Simulation summary

At the r2SCAN level, copper disulfide (space group No. 58) shows a cell volume per atom of 16.4 Å3/atom. Experiment gives CuS2 (P21) a volume of 15.46 Å³/atom (293 K, diffraction).
According to r2SCAN+rVV10, the (0001) surface of HgP2 (space group R3m) (ending in P over P and Hg, from the bulk band edges) has an electron affinity (EA) of 4.73 eV.
At the HSE06 level, Mg on Ga's site next to Sc on Ga's site in wurtzite GaN (space group P63mc) (remark: shallow levels aren't counted) shows a highest charge state in which the defect is stable of 0 e and a most negative stable charge state of -1 e.
According to r2SCAN with HSE06 band edges, a fluorine dopant on an oxygen site in O₁₂P₄RbTm (space group No. 14) (Wyckoff 4e, fractional coordinates (0.37, 0.03, 0.34), defect formation energy minimized over allowed chemical potentials) has a defect formation energy at mid-gap of 1.01 eV.